According to LDA, CdInCsCl6 (P312, #149) has a single-crystal elastic constant C11 of 39.04 GPa, a single-crystal elastic constant C12 of 25.90 GPa, a single-crystal elastic constant C13 of 23.82 GPa, a single-crystal elastic constant C33 of 14.99 GPa and a single-crystal elastic constant C44 of 11.08 GPa.
When Cu2ZnSnSe4 (I-4) is measured, the band gap is 0.95 eV (tetragonal (kesterite or stannite), 300 K, spectroscopic ellipsometry). At the HSE level, kesterite Cu2ZnSnSe4 (I-4) shows a calculated band gap E_g of 0.8 eV.
At the r²SCAN level, CrMo2WC4 (Pmm2, #25) (Pmm2-ordered, unlike-pair fraction 22%) shows a density of electronic states g(E) within roughly 0.4 eV on either side of the Fermi level of 0.246 states/eV per atom and an E_rel (reference: Pmm2 ordering, 44% unlike pairs) of 0.742 meV per atom.
According to PBEsol+U, CmO2 (Fm-3m) (-1.5% biaxial strain in the (111) plane) has a magnetization M of 2.0 Bohr magnetons per atom.